In the lab, Bi4Si3O12 (I-43d) shows an optical gap of 4.35 eV (single crystal, transmission cut-off wavelength). We ran HISS on Bi<sub>4</sub>Si<sub>3</sub>O<sub>12</sub> (I-43d) and found that its calculated maximum gap around the Fermi energy is 6.133 eV and its calculated HOMO-LUMO gap is 6.133 eV.
When MgGeO3 (Pbca) is measured, the optical gap is 5.68 eV (polycrystal, 295 K, diffuse reflectance). We ran GW (G₀W₀@r2SCAN) on post-perovskite MgGeO<sub>3</sub> and found that its calculated maximum gap around the Fermi energy is 5.490 eV and its calculated HOMO-LUMO gap is 5.490 eV.
When a Cs<sub>K</sub> center in tetragonal KNbO<sub>3</sub> (site fraction 1/8) is calculated with HSE06, the calculated maximum gap around the Fermi energy is 2.890 eV and the calculated HOMO-LUMO gap is 2.890 eV.
In experiments on Mo2S3Se (alloy, P63/mmc), the optical gap is 1.79 eV (1 layer, photoluminescence). We ran r2SCAN on a neutral Cu interstitial in Mo2S3Se (Pmc21) (24-atom cell) and found that its calculated maximum gap around the Fermi energy is 0.678 eV and its calculated HOMO-LUMO gap is 0.000 eV.